First-principles data

Cs₂HgClBr₃ (No. 71), (100)-plane biaxial strain: +0.5%
functional: PBEsol
volume per atom: 37.5 Å³/atom

ZnGaAlS₃O (No. 1)
functional: HISS
volume per atom: 18.6 Å³/atom

La₂C₂N₄ClF (No. 6)
functional: r2SCAN+SOC
volume per atom: 15.3 Å³/atom

MoRu (No. 187)
functional: PET-MAD-S 1.6 (machine-learned potential)
volume per atom: 14.6 Å³/atom

RhGe₂ (No. 225)
functional: r2SCAN
volume per atom: 17.0 Å³/atom

Nb₂MoAu (No. 225)
functional: LDA
volume per atom: 16.7 Å³/atom

Al5AsSb4 (R3m), +1% uniaxial strain along [1-100]
functional: PET-OMat-S (machine-learned potential)
volume per atom: 29.0 Å³/atom

CdB₂PbO₆ (No. 148)
functional: PBEsol
volume per atom: 11.3 Å³/atom

TaRu₃ (No. 194)
functional: vdW-DF-C09
volume per atom: 14.4 Å³/atom

TiCuAl₂ (No. 123)
functional: revTPSS
volume per atom: 14.3 Å³/atom

ScZr₂Al (No. 123)
functional: PET-OMAD-S (machine-learned potential)
volume per atom: 20.8 Å³/atom

Ta₅Nb (No. 123)
functional: MS-PBEl
volume per atom: 17.8 Å³/atom

ScMg₃ (No. 194)
functional: AM05
volume per atom: 22.5 Å³/atom

BaNi₂P₂ (No. 139), (001)-plane biaxial strain: +3.6%
functional: vdW-DF
volume per atom: 20.0 Å³/atom

SrZn₂N₂ (No. 164)
functional: SevenNet-0 (machine-learned potential)
volume per atom: 13.8 Å³/atom

MgZn5S2Se4 (Cm), -1.5% uniaxial strain along [001]
functional: r2SCAN
volume per atom: 22.1 Å³/atom

TaRh₇ (No. 225)
functional: rev-vdW-DF2
volume per atom: 14.1 Å³/atom

In₂SiGeO₇ (No. 74)
functional: r2SCAN+D3(BJ)-ATM
volume per atom: 10.0 Å³/atom

CuIn₂Sn₂ (No. 42)
functional: PET-OMAD-S (machine-learned potential)
volume per atom: 22.5 Å³/atom

Ta₂GaC MAX phase (No. 194)
functional: AM05
volume per atom: 13.9 Å³/atom

Ca6SnSe2S6 (Fm-3m)
functional: PET-OMat-S (machine-learned potential)
volume per atom: 25.7 Å³/atom

ZrRu₂Zn (No. 123)
functional: BLYP
volume per atom: 16.3 Å³/atom

Mg₂Sb₂S₄BrCl (No. 8)
functional: B3LYP+SOC
volume per atom: 25.6 Å³/atom

Mg₂CdHgSe₄ (No. 82)
functional: PBEsol
volume per atom: 27.3 Å³/atom

LuBi₂O₄Cl (No. 123)
functional: HSE06
volume per atom: 16.4 Å³/atom
expt.: volume = 16.18 Å³/atom (diffraction)

Ge₃Sb₄ (No. 227)
functional: rev-vdW-DF2
volume per atom: 29.2 Å³/atom

Sr2CaS3 (P-3m1)
functional: OFR2
volume per atom: 25.3 Å³/atom

Cs2AgBiBr6 (Fm-3m), +0.5% biaxial strain in the (001) plane
functional: PET-OMat-S (machine-learned potential)
volume per atom: 38.0 Å³/atom

ScRhAgAu (Pmmm)
functional: r2SCAN
volume per atom: 16.5 Å³/atom

TaMo₅ (No. 65)
functional: LDA
volume per atom: 15.4 Å³/atom

SbSe₅ (No. 10)
functional: r2SCAN
volume per atom: 25.5 Å³/atom

LiGaTe₂ (No. 115)
functional: PBEsol
volume per atom: 28.9 Å³/atom